- Nb2TaSc3C6 (010) surface (space group C2/m), 9.5 Å thick: PET-MAD-S 1.6 (machine-learned potential) surface energy 3.1 J/m2
- nickel disilicide (space group I4/mmm), cobalt-for-nickel substitution, doped at 1 in 8, biaxially strained by -0.75% in the (001) plane: WC (remark: doubtful: it includes the strain energy of another functional's geometry) substitution energy -0.7 eV
- TiBaAs2O8 (space group P-3): mBJ calculated band gap 3.9 eV
- chalcopyrite magnesium silicon arsenide (space group I-42d), chlorine-for-arsenic substitution, 3.12% Cl substitution: HSE06 hybrid DFT (remark: doubtful: the cell's symmetry or starting geometry may have kept it from a lower structure) calculated widest gap near the Fermi level 0.841 eV, calculated gap between filled and empty levels 0.841 eV, net spin moment of the cell 2 μB, largest spin moment on one atom 0.297 μB; vs measured: undoped MgSiAs2 (I-42d): band gap 1.83 eV
- yttrium(III) fluoride (0001) surface (space group P-3c1), 10.4 Å thick: r2SCAN+SOC calculated smallest direct gap 8.198 eV
- Ba4Zn4P2BiSbO2 (space group P1): HSE06 hybrid DFT mean electron effective mass 0.27 m_e
- SnIrSe4 (space group C2/m), two-dimensional crystal, 1 monolayer: r2SCAN+D3(BJ) formation energy -0.3 eV/atom
- SnGeSi2O8 (space group P2), bismuth-for-tin substitution, sublattice concentration 1/4: DD-RSH-CAM calculated gap between filled and empty levels 2.561 eV, net spin moment of the cell 1 μB, largest spin moment on one atom 0.289 μB
- Ti4SiN2 (space group Cmcm), neutral interstitial nitrogen, supercell size: 42 atoms: HSEsol density of states within about 0.4 eV of the Fermi level 0.368 states/eV per atom
- BiLuO4 (space group P2_1/c): r2SCAN meta-GGA hole mass (harmonic mean over directions) 3.157 m_e
- Cr5KSe8 (space group C2/m), neutral vacant selenium site (site 4 of 4), 28-atom cell, μ_i = μ_i(pure element): DFT (PBEsol) (remark: doubtful: it relaxed to a cell whose proportions differ from the given one's by over 8%) formation energy 2.6 eV
- Bi3In2Au6Sb (space group Pm): r2SCAN meta-GGA volume 24 Å³/atom
- RuHfSi (100) surface (space group Pnma), 15.9 Å thick: OFR2 work function 4.7 eV
- AuFeF6 (space group P-1): r2SCAN+rVV10 largest spin moment on one atom 4.164 μB
- Ir3RuY2Si4 (space group P-4m2), tin-for-silicon substitution (site 2 of 3), sublattice concentration 1/16: DFT-LDA density of states within about 0.4 eV of the Fermi level 0.501 states/eV per atom
- TaHf2Se3Te3 (space group Cm): HSE06+D3(BJ) calculated band gap 0.0 eV